Calculated properties

NbGe (Immm) / r2SCAN / mean atomic volume: 17.6 Å³/atom
Pb2Cd6Se7S (Cm, monoclinic) / PBEsol / mean atomic volume: 23.5 Å³/atom
InGa4AlN6 (P3), -1% uniaxial strain along [0001] / PBEsol / mean atomic volume: 11.7 Å³/atom
C22H16N2 (P21/c), at 0.5 GPa / PET-OMAD-S+D3(BJ) (machine-learned potential) / mean atomic volume: 9.1 Å³/atom [lab value: C22H16N2 (P21/c) at ambient pressure: volume = 10.29 Å³/atom (120 K, diffraction)]
TiTaCo5Pt (Pmm2, orthorhombic) / HSE06 / mean atomic volume: 11.9 Å³/atom
stannite-type Cu2CdSnSe4 / r2SCAN / mean atomic volume: 24.6 Å³/atom [lab value: volume = 24.26 Å³/atom (diffraction)]
Hf4NbVSe6Te6 (P1, triclinic) / r2SCAN+rVV10 / mean atomic volume: 27.2 Å³/atom
GeSiO4 (Cmmm) / r2SCAN / mean atomic volume: 8.5 Å³/atom
SbNS2F6 (C2/m, monoclinic) / LDA / mean atomic volume: 14.4 Å³/atom
BaPd2Si2 (P4/nmm, tetragonal) / MACE-MPA-0 (machine-learned potential) / mean atomic volume: 21.3 Å³/atom
C3S8 (P-1, triclinic) / r2SCAN+rVV10 / mean atomic volume: 20.3 Å³/atom [lab value: volume = 20.98 Å³/atom (diffraction)]
cubic LaAlO3 / r2SCAN / mean atomic volume: 10.8 Å³/atom [lab value: volume = 11.08 Å³/atom (diffraction)]